Computed values

| crystal | symmetry | system | functional | remark | result | experiment |
|---|---|---|---|---|---|---|
| rhombohedral BiAlO₃ | #161 | neutral aluminum-on-bismuth antisite, 40-atom cell | LDA | - | theoretical maximum bandgap in the neighbourhood of the Fermi energy 2.959 eV; theoretical E_gap (HOMO-LUMO) 2.959 eV | - |
| L11 PtCo | R-3m | - | GGA-PBE | - | cell volume per atom 13.6 Å³/atom | PtCo (P4/mmm): volume = 13.34 Å³/atom (diffraction) |
| ScAl3C3 | P6_3/mmc | neutral point defect O_i, 42-atom supercell, elemental reference states | GGA-PBE | doubtful: it includes the strain energy of another functional's geometry | formation energy E_f 1.01 eV | - |
| ordered K0.6Na0.4Cl | Immm | - | LDA | - | electron effective mass m* 0.41 m0 | - |
| beta-SnF2 | P212121 | (001) surface, 16.5 Å film | GGA-PBEsol | - | ionisation energy 5.69 eV | - |
| Sb3InGa2Se6Te3 | - | freestanding sheet | r2SCAN+rVV10 | doubtful: it includes the strain energy of another functional's geometry | E_mix (reference: SbGaSe2Te and SbInSe2Te sheets of the same type) -1.967 meV per atom | - |
| MgY | P-6m2 | neutral Mg-on-Y antisite (next to 12 Y), 24-atom cell, Mg-rich | PET-OMat-S (machine-learned potential) | - | formation energy E_f 0.05 eV | - |
| WMo3Se2Te6 | Pmm2 | neutral H interstitial, 24-atom cell, from the pure elements | rev-vdW-DF2 | - | formation energy E_f 0.53 eV | - |
| TaNbW3 | I4mm | (110) surface plane, film 9.1 angstroms in thickness | GGA-PBEsol | - | workfunction 4.75 eV | - |
| ordered InSe0.5S0.5 | Cm | freestanding sheet, number of layers: 1 | optB88-vdW | - | E_vac − E_CBM 4.57 eV | - |
| Sc2GeHfO7 | Cm | (010) surface plane, film 8.8 angstroms in thickness | BLYP | - | E_vac − E_CBM 2.70 eV | - |
| Zr2TiN3 | P-3m1 | - | GGA-PBEsol | - | cell parameter a 3.149 angstrom; lattice parameter c 7.680 angstrom | - |
| Li9Al4 | P-1 | point defect Ga_Al (site 1 of 2), 1 out of 8 | GGA-PBE | doubtful: it includes the strain energy of another functional's geometry | substitution energy E_sub -0.36 eV | - |
| PbBr2 (lead bromide) | R-3m | freestanding sheet, 5L | HSE | - | E_vac − E_CBM 4.09 eV | - |
| ordered Sc0.5In0.5ZrN2 | R3m | neutral point defect In_Zr (site 1 of 2), 32-atom supercell, elemental reference states | r²SCAN | - | formation energy E_f 5.37 eV | - |
| Cu3CdAl8 | Cmmm | point defect Au_Cu (site 2 of 2), 1 out of 6 | GGA-PBEsol | - | cell parameter a 8.229 angstrom; unit cell dimension b 12.07 angstrom; lattice parameter c 4.107 angstrom; avg. dopant–NN distance (8 neighbors) 2.587 angstrom; relative change in mean atomic volume 1.820 % | - |
| ordered PtS0.25Se1.75 | - | point defect Sb_Pt (site 1 of 3) in a sheet, 1 out of 8 | GGA-PBEsol | doubtful | workfunction 4.59 eV | - |
| ordered ZnSe0.5S0.25Te0.25 | Pm | - | HSE | - | theoretical maximum bandgap in the neighbourhood of the Fermi energy 1.856 eV; theoretical E_gap (HOMO-LUMO) 1.856 eV | - |
| InP (indium phosphide) | - | - | HSE06@PBE | - | theoretical band gap 1.07 eV | band gap = 1.35 eV (cubic (-43m)) |
| IrAsI | P3m1 | - | optB88-vdW | - | cell volume per atom 24.6 Å³/atom | - |
| ZrNiAl | P-62m | (10-10) surface plane, film 11.8 angstroms in thickness | GGA-PBEsol | - | N(E) within ~0.2 eV of E_F 0.691 states/eV per atom | - |
| CdI2-type tin diselenide | - | freestanding sheet, 3L | HSE06@PBE | - | ionisation energy 6.34 eV | - |
| CsCl-type cesium iodide | - | (110) surface plane, film 15.9 angstroms in thickness | GGA-PBEsol | - | average nearest-neighbor distance 3.874 angstrom; film thickness (nucleus to nucleus) 12.75 angstrom; minimum atomic pair distance r_min 3.844 angstrom | - |
| VW | Cmmm | - | GGA-PBE | doubtful: it includes the strain energy of another functional's geometry | E_form -0.05 eV/atom | - |